PtSn$_3$P$_2$ (space group P1)
functional: GGA-PBE
formation energy: -0.20 eV/atom

TiMoSi2 (space group Pmmm)
functional: GGA-PBE
formation energy: -0.32 eV/atom

BaSc$_2$HfO$_6$ (space group I$\bar{4}$2m)
functional: SevenNet-0 (machine-learned potential)
formation energy: -3.25 eV/atom

TiMn2 (space group P63/mmc)
functional: GGA-PBEsol
formation energy: -0.33 eV/atom
measured: formation enthalpy -87 kJ/mol (give or take 0.023, at 298 K, by drop calorimetry)